Computed values

2H-Ge, -1% (0001) biaxial strain; GFN1-xTB (tight binding) (remark: without LO-TO splitting); highest zone-center phonon frequency 240 cm⁻¹ [lab value: unstrained Ge (4-layer polytype, P63/mmc): highest zone-centre phonon 299 cm⁻¹ (powder, Raman)]
CdZn3O4 in Cm; SevenNet-l3i5 (machine-learned potential) (remark: without LO-TO splitting); highest zone-center phonon frequency 512 cm⁻¹
NbVN2 in Pmm2, +0.8% biaxial strain in the (001) plane; r²SCAN (remark: without LO-TO splitting); highest zone-center phonon frequency 624 cm⁻¹
Co2PdSi6 in I4/mmm, No. 139; SevenNet-0 (machine-learned potential) (remark: without LO-TO splitting); highest zone-center phonon frequency 382 cm⁻¹
gray selenium (Se); revPBE+D3 (remark: without LO-TO splitting); highest zone-center phonon frequency 211 cm⁻¹ [lab value: highest zone-centre phonon 237 cm⁻¹ (trigonal, A1 Raman)]
CoNiAl2 in P4/mmm, No. 123, -1.2% (100) biaxial strain; PET-OMAD-S (machine-learned potential) (remark: without LO-TO splitting); highest zone-center phonon frequency 379 cm⁻¹
ordered Al0.75In0.25P in P-43m, No. 215, uniaxial [001] strain of +0.5%; GGA-PBEsol (remark: without LO-TO splitting); highest zone-center phonon frequency 424 cm⁻¹
Pb2BiTaO6 in R-3; GGA-PBE (remark: without LO-TO splitting); highest zone-center phonon frequency 721 cm⁻¹